First-principles data

## ZrS3 (zirconium trisulfide) (P21/m), Fe_S defect (site 1 of 3), 4.17% Fe-doped
CAM-B3LYP results
remark: doubtful: the k-mesh, or the interpolation on it, may be too coarse
computed widest gap near the Fermi level: 4.462 eV
computed gap between filled and empty levels: 4.462 eV
experiment: undoped ZrS3 (P21/m): band gap 2.0 eV (roughly, at an unstated temperature)

## Y4Co2InGa3 (Cm)
DFT (PBEsol) results
volume: 20 Å³ per atom

## PtRhW (Imm2), (100) face, film thickness 4.1 Å
hybrid DFT (HSE06) results
remark: doubtful
work function: 4.6 eV

## TiFe4Si3 (P4/mmm), Ge_Si defect (site 3 of 3), 1 out of 12
hybrid DFT (HSE06) results
substitution energy: 1.4 eV

## GaPt7Ca2P3 (F222), Sb_P defect (4-fold site), 1 out of 12
DFT (r2SCAN) results
substitution energy: 1.7 eV

## Ni4Fe3 (Immm), (010) face, film thickness 8.8 Å
DFT (PBEsol) results
net moment: 1.5 μB per atom

## CaLaSi2 (Cmcm), (001) surface, 16.4 Å film
DFT (r2SCAN) results
surface energy: 1.0 J/m²

## AlGa2In2N5 (Cm), C_N defect (next to 2 Ga and 2 In), 1 out of 25
DFT (r2SCAN) results
net spin moment of the cell: 1 μB
largest spin moment on one atom: 0.390 μB

## CrTiC2 (P63/mmc), V_Cr^{0} defect, calculated in a cell of 32 atoms
DFT (LDA) results
density of states within about 0.4 eV of the Fermi level: 0.452 states/eV per atom

## Nb8Fe (Fmmm)
MACE-MPA-0 (machine-learned potential) results
bulk modulus: 181 GPa

## alpha-quartz silicon dioxide (P3221)
B1WC results
computed widest gap near the Fermi level: 7.557 eV
computed gap between filled and empty levels: 7.557 eV
experiment: band gap 9.0 eV (quartz, approximate)

## TaTi5O12 (C2/m), S substituting for O (site 2 of 5), 1 in 24
r²SCAN+D3(BJ) results
density of states within about 0.4 eV of the Fermi level: 0.476 states/eV per atom

## IrLu6O12 (R-3)
hybrid DFT (HSE06) results
elastic constant C44: 83.35 GPa
largest spin moment on one atom: 1.495 μB
Poisson's ratio (Hill average): 0.306
longitudinal speed of sound in a polycrystal: 5.124 km/s
transverse speed of sound in a polycrystal: 2.708 km/s
elastic Debye temperature: 385.0 K

## Ruddlesden-Popper Ni2K3F7, Ba_K defect (9-fold site), 1 out of 6
r²SCAN+rVV10 results
remark: not the ground state
net spin moment of the cell: 7 μB
largest spin moment on one atom: 1.632 μB

## SrBa (P-3m1)
r²SCAN+SOC results
energy of formation: 0.0 eV per atom

## Ga5P2As2Sb (C2), (100) face, film thickness 8.9 Å
hybrid DFT (HSE06) results
electron affinity: 3.7 eV

## AlZr2C (R-3m), Zr_Al^{0} defect, calculated in a cell of 28 atoms
HISS results
density of states within about 0.4 eV of the Fermi level: 0.379 states/eV per atom

## CuTi5 (Cmmm), (100) face, film thickness 8.0 Å
HSE12 results
work function: 3.7 eV

## Pt2Zr2Mg (P4/mbm), V_Pt^{0} defect, calculated in a cell of 30 atoms
DFT (PBEsol) results
density of states within about 0.4 eV of the Fermi level: 0.735 states/eV per atom

## MgCdO2 (Pmmn), neutral Cd-on-Mg antisite, 32-atom cell, from the pure elements
r²SCAN+D3(BJ) results
remark: doubtful: it includes the strain energy of another functional's geometry
defect formation energy: 3.7 eV

## InCaCl3 (Cmcm), Zn_In defect, 1 out of 6
optPBE-vdW results
computed gap between filled and empty levels: 0.742 eV

## Al5InPAs5 (Cm)
GFN1-xTB (tight binding) results
volume: 22 Å³ per atom

## Pt2VMoSe8 (P2)
DFT (r2SCAN) results
remark: doubtful
density of states within about 0.4 eV of the Fermi level: 0.304 states/eV per atom
spin polarisation near the Fermi level: -27.27 %
largest spin moment on one atom: 1.535 μB

## AlGa3P2Sb2 (Cmm2), B_Ga defect (site 2 of 2), 1 out of 12
r²SCAN+rVV10 results
substitution energy: 1.5 eV